How well do first-principles methods describe NiTe6O13 (R-3)?

### Volume
| source | value | notes |
|---|---|---|
| expt. | 14.03 Å³/atom | 298 K, diffraction |
| r2SCAN+U | 14.25 Å³/atom | calculated |

### Formation energy
| source | value | notes |
|---|---|---|
| expt. | -2198 kJ/mol, or -1.139 eV per atom | formation enthalpy, at 298 K, by acid-solution calorimetry |
| r2SCAN+U | -1.171 eV/atom | calculated |